formula  space group  system  method  remark  calculated band gap by G0W0 [eV]  experimental value
Li8Zn4GaGe2VS16  P-42m  -  G0W0@r²SCAN  -  3.31  -
Li4Zn2InSbS8  No. 5  -  G0W0@r²SCAN  -  2.93  -
CdCl2  No. 164  -  G0W0@r²SCAN  -  5.98  CdCl2 (R-3m): band gap = 6.4 eV (single crystal, near-normal-incidence reflectance)
CsK3Ba8O10  No. 164  -  G0W0@r²SCAN  -  2.53  -
HoSbO4  No. 2  -  G0W0@r²SCAN  4f levels left out  4.98  -
Li2TlCa4InO8  No. 65  -  G0W0@r²SCAN  -  2.95  -
BeCdZn2P8  No. 5  -  G0W0@r²SCAN  -  1.97  -
rocksalt BaTe  No. 225  atoms: as cut  G0W0@r²SCAN  -  3.02  -
KNa3Pt4As4S8  No. 1  against: InP  G0W0@r²SCAN  -  2.74  -
La4Ga6O15  Ima2  -  G0W0@r²SCAN  -  5.30  -
Li2BiTaO6  No. 146  -  G0W0@r²SCAN  -  3.14  -
LiGeSeS  No. 1  against: water  G0W0@r²SCAN  -  2.82  -
Sc2TeO6  No. 150  -  G0W0@r²SCAN  -  5.78  -
LiZnSnSbO6  No. 34  atoms: as cut  G0W0@r²SCAN  -  4.43  -
AlP  No. 136  -  G0W0@r²SCAN  -  2.89  AlP (zincblende, F-43m): band gap = 2.41 eV (300 K, indirect)
MgCdP2S6  No. 5  -  G0W0@r²SCAN  -  4.00  -
Cs7CaTe5F23  No. 2  -  G0W0@r²SCAN  -  4.84  -
Li2Si4O9  No. 37  -  G0W0@r²SCAN  -  9.23  -
thortveitite-type In2Ge2O7  -  -  G0W0@r²SCAN  -  4.61  band gap = 4.43 eV
Tm2ZrS5  No. 62  against: TiO2  G0W0@r²SCAN  4f levels left out  2.38  -
Li2(NH3)2Te  No. 164  -  G0W0@r²SCAN  -  2.94  -
PbGaF7  No. 12  -  G0W0@r²SCAN  -  4.82  -
Si2Se3S  No. 24  -  G0W0@r²SCAN  -  3.15  -
Li2ZnSnS4  No. 82  -  G0W0@r²SCAN  -  3.95  Li2ZnSnS4 (Pc): band gap = 2.87 eV (powder, diffuse reflectance)